DFT results

OFR2 predicts that Hf2MnCo3 (R-3m) (-1.5% biaxial strain in the (0001) plane, other dimensions held) has a calculated band gap Eg of 0.0 eV.

r2SCAN+D3(BJ) predicts that C24H12Cl4N4O2S8 (P-1, #2) has a lowest ω_opt(Γ) (< 0 if imaginary) of 34.42 cm⁻¹.

PBEsol predicts that CoNi6Zr (P4/mmm, #123) has a magnetization M of 0.4 μB/atom.

SCAN predicts that Ga2MgSSe3 (P1, #1) has a calculated band gap Eg of 2.6 eV.

HSE06 gives Al2GeMgO6 (R-3, #148) a strong-absorption onset (α = 10 μm⁻¹) of 7.177 eV, a reflectance R at λ = 589 nm of 6.318 %, a real part of the complex refractive index at 589 nm of 1.671, an Im(ñ) at 589 nm of 0.000, a real part of the complex refractive index at 193 nm of 1.865 and an Im(ñ) at 193 nm of 0.000.

r2SCAN gives B2 cobalt monosilicide (-1.6% uniaxial strain along [001]) a ρ of 6.897 g/cm³, a mean nearest-neighbour (NN) spacing of 2.388 angstrom, a minimum first-shell coordination distance d_min of Co of 2.388 angstrom, a d_max from Co to its first coordination shell of 2.388 angstrom and a strain averaged over the two transverse directions of 0.509 %. Measurements on unstrained CoSi (cubic, P213) find a density of 6.6 g/cm³.

PBEsol gives ordered Ba0.5Sr1.5CeO3 (C2, #5) an electron spin polarization in an energy window around EF of 56.35 % and a maximum local spin moment of 0.834 μB.

r2SCAN gives silver gallium diselenide (Cm, #8) a calculated band gap Eg of 0.0 eV. As measured, AgGaSe2 (I-42d) has a band gap of 1.7 eV (optical absorption edge).